Benchmark for Ir2ZnB2 (I4/mmm)

### Volume
| source | value | notes |
|---|---|---|
| a learned potential, on a structure that the potential relaxed and DFT didn't, by a learned potential, on a structure that it relaxed and DFT didn't | 10.93 Å³/atom | calculated |
| expt. | 11.08 Å³/atom | diffraction |